With HSEsol, we obtain for Tl24PbMg3Cl32 (Pm-3m) a volume of 33.2 A^3/atom.
Calculations on Ruddlesden–Popper Ti2Sr3O7 (I4/mmm, no. 139) with HSE06 yield a volume of 12.8 A^3/atom. Measurements on it find a volume of 12.92 Å³/atom (diffraction).
Calculations on α-P4S3I2 with r2SCAN+rVV10 yield a volume of 28.9 A^3/atom. In experiments on it, the volume is 28.89 Å³/atom (180 K, diffraction).
With r2SCAN+rVV10, we obtain for MnLi2I6 (R-3, no. 148) a volume of 31.6 A^3/atom.